DFT results

[DFT-r2SCAN] GaZnIr4KP2 (No. 123), ISPIN = 1: formation energy = -0.52 eV/atom
[DFT-r2SCAN] CuKH2 (No. 15): formation energy = -0.20 eV/atom
[r2SCAN+rVV10] HfTeS (P3m1): formation energy = -1.37 eV/atom
[r2SCAN+rVV10] SnCdCu2Te4 (No. 31): formation energy = -0.24 eV/atom
[DFT-PBE] Cu5Si2S7 (No. 5): formation energy = -0.45 eV/atom
[DFT-r2SCAN] InCs2SbBr6 (No. 225): formation energy = -1.29 eV/atom
[r2SCAN+rVV10] CrP2O7 (No. 4): formation energy = -2.29 eV/atom
[r2SCAN+rVV10] ordered Rb0.6K0.4I (No. 12): formation energy = -1.65 eV/atom
[DFT-PBE] CsB2F7 (No. 1): formation energy = -2.94 eV/atom
[DFT-PBE] Mg2Cu3Si (R-3m): formation energy = -0.22 eV/atom
[DFT-r2SCAN] rutile SnO2 (No. 136): formation energy = -1.87 eV/atom [experiment: formation enthalpy -577.63 kJ/mol (tetragonal, 298 K)]
[DFT-r2SCAN] CoRe7N2 (No. 25): formation energy = -0.01 eV/atom
[DFT-r2SCAN] GaPt2UGe (No. 67): formation energy = -0.79 eV/atom
[DFT-PBE] hexagonal NiMg2: formation energy = -0.17 eV/atom [experiment: formation enthalpy -36.3 kJ/mol (calorimetry)]
[DFT-r2SCAN] Au5NdAs2 (No. 11): formation energy = -0.43 eV/atom
[DFT-r2SCAN] U2In3Sn3 (Pmmm): formation energy = -0.30 eV/atom